First-principles data

## ordered GaTa0.75Nb0.25O4 (No. 5)
HSE06 hybrid DFT results
V/N: 10.6 A^3/atom

## BiCoO3 (No. 62)
HSE12+SOC results
calculated E_g: 2.12 eV
expt.: BiCoO3 (tetragonal perovskite, P4mm): band gap = 1.7 eV (powder, soft X-ray emission and absorption)

## La2LuO6Y (No. 14), neutral yttrium-on-lutetium antisite defect, 40-atom cell, chemical potentials of the pure elements
SevenNet-l3i5 (machine-learned potential) results
energy of formation: 0.54 eV

## FeGa (No. 166), chromium at the iron position (site 2 of 3), substituted fraction x = 1/13
HSE06 hybrid DFT results
D(E) averaged from about 0.4 eV below to about 0.4 eV above E_F: 0.231 states/eV per atom
near-E_F spin polarization: -38.26 %
cell spin magnetic moment: 32.87 Bohr magnetons
highest spin magnetic moment among all atomic sites: 3.092 Bohr magnetons

## MoRu3Si2 (P4/mmm), (110) surface, 8.1 Å film
MS1 results
D(E) averaged from about 0.2 eV below to about 0.2 eV above E_F: 0.489 states/eV per atom

## CuF6Pd (No. 148), nickel at the copper position, substituted fraction x = 1/4
vdW-DF-C09 results
D(E) averaged from about 0.4 eV below to about 0.4 eV above E_F: 0.362 states/eV per atom
near-E_F spin polarization: -75.72 %
cell spin magnetic moment: 4.992 Bohr magnetons
highest spin magnetic moment among all atomic sites: 1.607 Bohr magnetons

## Se3SiTl2 (No. 2), neutral selenium-on-thallium antisite defect (8-fold site), 36 atoms/cell
r2SCAN meta-GGA results
mean outward relaxation of the nearest neighbours around the defect: 0.055 angstrom
largest displacement magnitude among host-lattice atoms: 0.384 angstrom

## Ca3Mg4Y2 (P-3m1), (0001) surface, 10.2 Å film
MS-B86bl results
work function φ: 2.50 eV